First-principles data

Q: What does HSEsol give for BaNd₂CuO₅ (barium neodymium copper oxide) (P4/mbm)?
A: The volume is 14 Å³/atom.
Measurements on it find a volume of 14.52 Å³/atom (diffraction).

Task: estimate the GGA-PBEsol result for kesterite-type CZTS.
Answer: formation energy -0.5 eV/atom
In the lab, it shows a formation enthalpy of -468 kJ/mol (at 298 K, by reaction calorimetry from simple sulphides).

Q: What does r2SCAN meta-GGA give for beta-gallium(II) sulfide (P6₃/mmc)?
A: The longitudinal speed of sound is 3.60 km/s, the transverse speed of sound is 2.15 km/s and the Debye temperature is 197 K.
Experimentally, GaS (P63/mmc) has a Debye temperature of 215 K (hexagonal).

Q: What does vdW-DF2 give for K2Mg(CO3)2 (R-3m)?
A: The elastic constant C33 is 63.1 GPa, the elastic constant C44 is 12.2 GPa and the elastic constant C66 is 54.7 GPa.

Q: What does r²SCAN, at 300 K with vibrations give for ferroelectric sodium nitrite?
A: The volume is 14 Å³/atom.
In experiments on it, the volume is 13.92 Å³/atom (diffraction).

Q: What does SCAN give for Na₂CdSnS₄ (sodium cadmium tin sulfide) (C2)?
A: The formation energy is -0.9 eV/atom.

Q: What does PBE+D3 give for K2Au2SnS4 (P-1)?
A: The volume is 26 Å³/atom.
Experiment gives it a volume of 26.85 Å³/atom (diffraction).

Q: What does SCAN give for MnGeP2 (I-42d)?
A: The spin moment of Mn is 3.87 μB.

Q: What does HSEsol give for Pb₂MnO₄ (lead manganese oxide) (P4̄2₁c)?
A: The spin moment of Mn is 2.54 μB.

Task: estimate the HSE06 hybrid DFT result for ErAG (erbium aluminum garnet).
Answer: lattice constant a 11.931 Å
When it is measured, a = 11.993 Å (garnet).

Q: What does HSE06 hybrid DFT give for Nb3Ir (Pm-3n)?
A: The volume is 17 Å³/atom.
In the lab, it shows a volume of 16.89 Å³/atom (diffraction).

Task: estimate the vdW-DF3-opt2 result for Ba₂YInTe₅ (barium yttrium indium telluride) (Cmc2₁).
Answer: volume 36 Å³/atom
Measurements on it find a volume of 35.49 Å³/atom (153 K, diffraction).

Q: What does GGA-PBEsol give for Rb₂CuVS₄ (rubidium copper vanadium sulfide) (Fddd)?
A: The calculated least direct gap is 1.56 eV.

Task: estimate the optB88-vdW result for magnesium oxide.
Answer: volume 9 Å³/atom
Experiment gives it a volume of 9.33 Å³/atom (diffraction).

Q: What does r²SCAN0 give for RbTi2(PO4)3 (R-3c)?
A: The calculated band gap is 5.6 eV.

Task: estimate the MACE-MPA-0 (a learned potential that was trained on PBE), at its own relaxed structure and not DFT's result for the Y-Ga compound YGa (Cmcm).
Answer: formation energy -0.7 eV/atom
Experimentally, it has a formation enthalpy of -140 kJ/mol (powder, high-temperature direct synthesis calorimetry).

Q: What does vdW-DF3-opt2 give for BaAg₂SnS₄ (barium silver tin sulfide) (I222)?
A: The lattice constant a is 6.845 Å, the lattice constant b is 7.161 Å and the lattice constant c is 8.071 Å.
When it is measured, a = 6.885, b = 7.122, c = 8.136 Å (single crystal, single-crystal X-ray diffraction, on the paper's own axes).

Q: What does revPBE+D3 give for Hf3Si2 (P4/mbm)?
A: The lattice constant a is 6.955 Å and the lattice constant c is 3.594 Å.
Measurements on Hf3Si2 (P4/mbm) find a = 6.982 Å (powder, Debye-Scherrer X-ray diffraction).

Task: estimate the B3LYP result for BaLiB₉O₁₅ (R3̄c).
Answer: lattice constant a 11.148 Å and lattice constant c 17.130 Å
When it is measured, a = 10.964, c = 17.033 Å (293 K, diffraction).

Q: What does HSE06+D3 give for CsCl-type CsBr (Pm-3m)?
A: The volume is 38 Å³/atom.

Task: estimate the r2SCAN meta-GGA result for cubic nickel disulfide.
Answer: isotropic shear modulus 70.1 GPa, isotropic Young's modulus 168 GPa, isotropic Poisson's ratio 0.201, elastic constant C11 189 GPa, elastic constant C12 46.1 GPa and elastic constant C13 46.1 GPa

Q: What does r2SCAN meta-GGA give for the Au-Hf-Al compound Au₂HfAl (Fm3̄m)?
A: The lattice constant a is 6.563 Å.
In the lab, it shows a = 6.55 Å (Cu2AlMn type, from two-phase alloy of this nominal composition, X-ray powder diffraction).

Q: What does revPBE+D3 give for wurtzite CdSe (P63mc)?
A: The bulk modulus is 50 GPa.
When it is measured, the bulk modulus is 53.2 GPa (ultrasonics).

Q: What does optB86b-vdW give for LiSn₂As₂ (lithium tin arsenide) (R3̄m)?
A: The volume is 23 Å³/atom.